Calculated properties

rhombohedral Al2PAs (R3m), (0001) biaxial strain, ε = -3% by DFT (PBEsol) → volume 20.7 Å³/atom
CuAu-ordered AlGaAs2, (110) biaxial strain, ε = -3% by DFT (PBE) (remark: without LO-TO splitting) → top optical phonon 367 cm-1
rhombohedral GeSi2N4 (R3m), uniaxial strain ∥ [0001]: -3% by DFT (PBE) → lowest optical phonon at the zone centre (negative if imaginary) 215.5 cm⁻¹, mean electronic relative permittivity 5.739
hexagonal WMoS2Se2 (P-6m2) by PBE+D3(BJ) → volume 18.5 Å³/atom
Ta2W2C3N (Fmm2) by DFT (PBE) → density of states within about 0.2 eV of the Fermi level 0.385 states/eV per atom
cubic VFeBi (F-43m) by DFT (PBEsol) → volume 16.8 Å³/atom
tetragonal PbSn4 (I-4m2) by DFT (PBEsol) → lattice constant a 4.682 Å, lattice constant c 33.08 Å, density 6.248 g/cm³, mean distance to the nearest neighbour 2.856 Å
cubic lithium bismuthide (Li3Bi) (Fm-3m), in the unit cell of Li3Zn by DFT (PBEsol) → lowest optical phonon at the zone centre (negative if imaginary) 223.2 cm⁻¹
W2SeTe3, 2D sheet, +0.75% in-plane uniaxial strain perpendicular to the shortest lattice vector by DFT (PBE) → lattice constant a 3.485 Å, lattice constant b 6.083 Å, mean distance to the nearest neighbour 2.646 Å, height between the outermost atoms 3.695 Å, shortest distance from Se to its first shell of neighbours 2.557 Å, longest distance from Se to its first shell of neighbours 2.565 Å
Mo2Ti2Si3Ge (Pm) by DFT (PBE) → density of states within about 0.2 eV of the Fermi level 0.487 states/eV per atom
monoclinic Ge3Si3N8 (Pm), (001) biaxial strain, ε = +0.75% by GLLB-SC → calculated band gap 5.05 eV
orthorhombic SrPbHf2O6 (Amm2), uniaxial strain ∥ [010]: -2.4% by DFT (PBEsol) → calculated band gap 3.40 eV
GeSb2Se2Te2, sheet, +1.5% biaxial strain in its plane by TPSS → calculated smallest direct gap 0.555 eV
hexagonal ZrSiC2 (P6_3mc), (0001) biaxial strain, ε = +1.5% by PET-OMAD-S (machine-learned potential) → energy relative to the unstrained cell 5.377 meV/atom, mean in-plane stress, positive in tension 4.279 GPa
orthorhombic Fe2PtPdNi4 (Pmmm), (001) biaxial strain, ε = +1% by PET-OMat-S (machine-learned potential) → volume 12.5 Å³/atom
monoclinic SnGe3S2Se2 (Pm), uniaxial strain ∥ [010]: -2.4% by DFT (PBE) → calculated band gap 0.72 eV
zinc-blende InSb (F-43m), +2% uniaxial strain along [001], other dimensions held by PET-OMat-S (machine-learned potential) → energy relative to the unstrained cell 2.175 meV/atom, uniaxial stress, positive in tension 0.918 GPa
Ni4B3 (Pnma), +0.8% biaxial strain in the (010) plane by DFT (PBEsol) → volume 8.2 Å³/atom; vs observed: unstrained Ni4B3 (Pnma): volume = 8.36 Å³/atom (diffraction)
orthorhombic MnPdPtNi (Pmmm) by DFT (PBE) → volume 13.9 Å³/atom
chalcopyrite silver aluminum selenide (I-42d), (110) biaxial strain, ε = +3% by DFT (PBE) → strain normal to the (110) plane -2.533 %
orthorhombic YScAlN3 (Imm2), in the unit cell of YScGaN3 by DFT (PBEsol) → mean distance to the nearest neighbour 2.178 Å, mean distance from the Al site to its 6 nearest neighbours 2.213 Å
orthorhombic PdPtGe2 (Pmn2_1), in the unit cell of PdNiGe2 by DFT-LDA → density of states within about 0.2 eV of the Fermi level 0.258 states/eV per atom
ZnO (F-43m), +3% biaxial strain in the (111) plane by BLYP → calculated smallest direct gap 0.578 eV; vs observed: unstrained ZnO (zinc blende, F-43m): band gap = 3.27 eV
tetragonal BaCaSn2O6 (P4/mmm), (001) biaxial strain, ε = -0.8% by MACE-MPA-0 (machine-learned potential) → volume 13.9 Å³/atom